Calculated properties

monoclinic GeSi5N8 [Pm, monoclinic] ((001) biaxial strain, ε = -1.2%) was studied in HSE06@PBE, where its theoretical smallest direct gap equals 5.691 eV.

Within revPBE, Ir2ZnB2 [I4/mmm] (-3.6% biaxial strain in the (001) plane) is found to have a volume of 11.2 Å³/atom. As measured, unstrained Ir2ZnB2 (I4/mmm) has a volume of 11.08 Å³/atom (diffraction).